Computed values

DFT (PBE) run on CuSnP2(110) surface (space group I-42d), 7.9 Å film finished: mean NN distance = 2.310 Å, slab thickness d between the centres of the outermost atoms = 6.606 Å, separation of the closest pair of atoms = 2.207 Å
MACE-MPA-0 (machine-learned potential) run on pyrite-type palladium diselenide finished: volume per atom = 20.4 A^3/atom; vs experiment: PdSe2 (Pbca): volume = 21.20 Å³/atom (diffraction)
DFT (PBE) run on TiHfO4 (space group F-43m), Ag substituting for Hf, 1 in 4 (remark: doubtful: it includes the strain energy of another functional's geometry) finished: substitutional energy = 13.40 eV
DFT (PBEsol) run on ZnO (zinc oxide), (100) slab, about 11 Å thick, with Cu for the outermost Zn finished: mean NN distance = 1.894 Å, thickness excluding van der Waals radii = 8.688 Å, distance from a substituted site to the nearest host atom in the film = 1.834 Å
DFT-LDA run on Fe2CoNi(110) surface (space group P4/mmm), 6.8 Å film finished: calculated electronic band gap = 0.00 eV
DFT (PBE) run on rock-salt lead selenide(001) surface, 12.4 Å film finished: calculated electronic band gap = 1.06 eV; vs experiment: bulk PbSe (Fm-3m): band gap = 0.26 eV (295 K, optical absorption edge)
PBE+D3 run on Cd2Zn2Se3Te(010) surface (space group Cm), 4.2 Å film (remark: doubtful: it includes the strain energy of another functional's geometry) finished: surface formation energy = 0.33 J m⁻²
r2SCAN meta-GGA run on InGaS3 (space group C2/m), (001) surface, 21.0 Å film finished: surface formation energy = 0.77 J m⁻²